DFT results

| Formula | Symmetry | Functional | Remark | Formation energy [eV per atom] | observed |
|---|---|---|---|---|---|
| GaPd<sub>6</sub>CaSr | Cm, monoclinic | BEEF-vdW | - | -0.6 | - |
| Ga<sub>3</sub>Pd<sub>2</sub>Sr | P6/mmm, hexagonal | r2SCAN+SOC | doubtful: it includes the strain energy of another functional's geometry | -0.6 | - |
| Ru<sub>6</sub>Mo | C2/m, monoclinic | MS1 | doubtful: it includes the strain energy of another functional's geometry | 0.1 | - |
| VCr2Mn3 | P4/mmm | TM | doubtful: it includes the strain energy of another functional's geometry | 0.0 | - |
| Al<sub>3</sub>Ag<sub>4</sub> | R3m, rhombohedral | HSE06 | doubtful: it includes the strain energy of another functional's geometry | 0.0 | - |
| MoY<sub>3</sub>C<sub>3</sub> | Cmcm, orthorhombic | HSE06 | - | -0.4 | - |
| PtNiMn<sub>2</sub>S<sub>4</sub>O<sub>16</sub> | C2/m, monoclinic | HSE06 | doubtful: it includes the strain energy of another functional's geometry | -1.3 | - |
| Al<sub>2</sub>NiPd<sub>3</sub>Zr<sub>2</sub> | P3m1, trigonal | PBEsol | - | -0.8 | - |
| Hg<sub>8</sub>Be<sub>2</sub>Se<sub>6</sub>Te<sub>3</sub>S | C2, monoclinic | PET-OMAD-S (machine-learned potential) | - | -0.2 | - |
| Sc<sub>2</sub>Ba<sub>2</sub>Sb<sub>2</sub>P | I4/mmm, tetragonal | r²SCAN | - | -1.3 | - |
| Al<sub>2</sub>O<sub>3</sub> (aluminum oxide) | P2<sub>1</sub>/c, monoclinic | BLYP | doubtful: it includes the strain energy of another functional's geometry | -3.1 | Al2O3 (corundum (α), R-3c): formation enthalpy -399.09 kcal/mol (298 K) |
| RuH | Fm-3m | OFR2 | doubtful: it includes the strain energy of another functional's geometry | 0.1 | - |
| Al<sub>2</sub>Y<sub>6</sub>O | Fm-3m, cubic | HSE06 | doubtful: it includes the strain energy of another functional's geometry | -0.9 | - |
| AlCuAg<sub>2</sub> | P4mm, tetragonal | r²SCAN | - | -0.1 | - |
| MgTi | P4/nmm | rVV10 | doubtful: it includes the strain energy of another functional's geometry | 0.0 | - |
| InSr<sub>3</sub>O | P6<sub>3</sub>/mmc, hexagonal | mBEEF | doubtful: it includes the strain energy of another functional's geometry | -1.4 | - |
| Ga<sub>7</sub>P<sub>3</sub>As<sub>4</sub> | R3m, rhombohedral | AM05 | doubtful: it includes the strain energy of another functional's geometry | -0.4 | - |
| Cs2La2SSe3 | P3m1 | r²SCAN | - | -2.1 | - |
| Pb<sub>2</sub>Ca | Pnma, orthorhombic | PET-MAD-S 1.6 (machine-learned potential) | - | -0.4 | - |
| Lu<sub>3</sub>LaO<sub>6</sub> | Cm, monoclinic | r2SCAN+D4 | - | -3.8 | - |
| Al<sub>2</sub>Se<sub>3</sub> (aluminium selenide) | P3m1, trigonal | PET-MAD-S 1.6+D3(BJ) (machine-learned potential) | - | -1.0 | Al2Se3 (Cc): formation enthalpy -569 kJ/mol, or -1.18 eV/atom (298 K, thermochemical tables) |
| InPdTiMg | P4mm, tetragonal | PET-OMat-S (machine-learned potential) | - | -0.4 | - |
| Sc2Zr2N3 | C2/m | PBEsol | - | -1.8 | - |
| Pt<sub>5</sub>Ru<sub>3</sub> | P4/mmm, tetragonal | LDA | doubtful: it includes the strain energy of another functional's geometry | 0.0 | - |